| crystal | space group | case | theory | remark | result | observed |
|---|---|---|---|---|---|---|
| tin germanide Sn₂Ge₃ | I4₁ | neutral germanium interstitial, 30-atom supercell | LAK | - | mean density of states in a window of roughly ±0.4 eV centred on EF 0.147 states/eV per atom | - |
| TiNbMo2 | Fm-3m | (110) surface, 4.5 Å film | PET-MAD-S 1.6 (machine-learned potential) | - | surface energy 2.51 J/m² | - |
| HgZn3S4 | R3m | neutral Hg-on-Zn antisite (site 2 of 6), 48-atom cell, from the pure elements | DFT-PBEsol | - | E_form 1.30 eV | - |
| WMo₂Se₃Te₃ | Cm | 2D form, 1-layer slab | r2SCAN+D3(BJ) | - | formation energy per atom -0.36 eV atom⁻¹ | - |
| lanthanum zinc nitride LaZn₃N₃ | P6₃/mmc | gallium incorporated on the zinc sublattice (4-fold site), 1-in-18 replacement | DD-r2SCANH | - | theoretical largest energy gap near the Fermi level 1.030 eV; maximum local spin moment 0.102 μB | - |
| GeSbTe | Pnna | - | DFT (r2SCAN) | - | directional harmonic mean hole mass ⟨1/mh*⟩⁻¹ 0.701 mₑ | - |
| Mg2GeO4 | Fddd | (001) surface, 10.8 Å film | DFT (r2SCAN) | - | surface energy 1.18 J/m² | - |
| Sn₃SiGe₄ | Amm2 | - | vdW-DF-cx | - | mean density of states in a window of roughly ±0.4 eV centred on EF 0.110 states/eV per atom | - |
| Mg₂NbIn intermetallic | P4/mmm | - | DFT (LDA) | - | mean density of states in a window of roughly ±0.4 eV centred on EF 0.436 states/eV per atom | - |
| ScTaRuIr | F-43m | neutral Ta vacancy, 32-atom cell, from the pure elements | OFR2 | - | E_form 0.91 eV | - |
| CdO | Fm-3m | - | rev-vdW-DF2 | - | volume 13.3 Å3/atom | volume 12.95 Å³/atom (diffraction) |
| TaS2 | R-3m | Al substituting for Ta, 1 in 8 | HSE06+D3(BJ) | - | mean density of states in a window of roughly ±0.4 eV centred on EF 0.309 states/eV per atom | - |
| Ta3WS7Se | Cm | N substituting for S (site 6 of 7), 1 in 21 | DFT (r2SCAN) | - | mean density of states in a window of roughly ±0.4 eV centred on EF 0.434 states/eV per atom | - |
| Ruddlesden-Popper Ba₂ZrO₄ | - | (100)-oriented surface, film thickness 8.3 Å | hybrid DFT (HSE06) | - | electron affinity 0.82 eV | - |
| La3Ni7Cu2 | C2/m | (100) surface, 8.2 Å film | DFT (r2SCAN) | - | ⟨dNN⟩ 2.530 Å; separation of the film's two opposite outermost atomic planes 7.123 Å; closest atom–atom distance 2.404 Å | - |
| Hf₂Sn₂S₅Se₃ | Pm | neutral selenium monovacancy (site 3 of 3), 24-atom cell, μi = μi(pure element) | rVV10 | - | E_form 3.56 eV | - |
| BaAu₂AlSn intermetallic | P4/nmm | neutral tin-on-gold antisite defect (9-fold site), 30-atom supercell | hybrid DFT (HSE06) | doubtful: a label or description may not fit the structure that was computed | mean density of states in a window of roughly ±0.4 eV centred on EF 0.421 states/eV per atom | - |
| Hg₂SiS₄ | I-42m | - | DFT-PBEsol | - | softest optical mode frequency at q = 0 (negative if unstable) 32.41 cm-1; ε∞ (isotropic average) 7.261; orientationally averaged refractive index in the long-wavelength limit 2.695 | - |
| Y2AgGe2 | P4/mbm | neutral N interstitial, 30-atom cell | DFT (r2SCAN) | - | mean density of states in a window of roughly ±0.4 eV centred on EF 0.355 states/eV per atom | - |
| ditantalum silicide | I4/mcm | rhenium incorporated on the silicon sublattice, 1-in-8 replacement | r2SCAN+SOC | - | energy of substitution 2.04 eV | - |
| NbSeO₅ | P1 | neutral oxygen monovacancy (site 10 of 10), 28-atom cell, μi = μi(pure element) | DFT-PBEsol | - | E_form 0.57 eV | - |
| YbPdBi intermetallic | F-43m | neutral ytterbium-on-bismuth antisite defect, 24-atom cell, μi = μi(pure element) | hybrid DFT (HSE06) | doubtful: it includes the strain energy of another functional's geometry | E_form 0.96 eV | - |
| HfZrAsP | P-3m1 | titanium incorporated on the hafnium sublattice, 1-in-8 replacement | hybrid DFT (HSE06) | - | mean density of states in a window of roughly ±0.4 eV centred on EF 0.222 states/eV per atom | - |
| ScIrGa intermetallic | P-62m | (10-10)-oriented surface, film thickness 18.2 Å | r2SCAN+SOC | - | mean density of states in a window of roughly ±0.2 eV centred on EF 0.595 states/eV per atom | - |
| Pb₂CdO₂I₂ | C2/m | 2D form, 1-layer slab | rVV10 | - | ionization potential 5.76 eV | - |
| CuPSe | Pnma | - | DFT-PBEsol | - | volume 18.9 Å3/atom | - |
| MgTa2O6 | C2/m | - | DFT-PBEsol | - | formation energy per atom -2.87 eV atom⁻¹ | - |
| BeTl₂SiTe₄ | - | film with its surfaces parallel to the (100) planes, roughly 8 angstroms thick, using the ordered phase's crystallographic axes | DFT-PBEsol | - | theoretical band gap 0.52 eV | - |
| magnesium germanium phosphide | I-42d | silver incorporated on the magnesium sublattice, dopant: Ag, 6.25% | DFT (r2SCAN) | doubtful: the moment doesn't fit the electron count, so bands are partly filled on this k-mesh | theoretical largest energy gap near the Fermi level 1.359 eV; theoretical HOMO-LUMO energy gap ΔEHL 0.000 eV | undoped MgGeP2 (sphalerite, F-43m): band gap 2.0 eV |
| barium chromium sulfide BaCrS₂ | P4/nmm | (100)-oriented surface, film thickness 4.5 Å | DFT (r2SCAN) | - | magnetic moment per atom 1.00 μ_B/atom | - |
| Co₄ZnAl₅ intermetallic | P4/mmm | (110)-oriented surface, film thickness 6.0 Å | DFT (r2SCAN) | - | electron work function 4.79 eV | - |
| C15 RbBi₂ | - | potassium incorporated on the rubidium sublattice, dopant: K, 25% | DFT (r2SCAN) | doubtful: the k-mesh, or the interpolation on it, may be too coarse | mean density of states in a window of roughly ±0.4 eV centred on EF 0.512 states/eV per atom | - |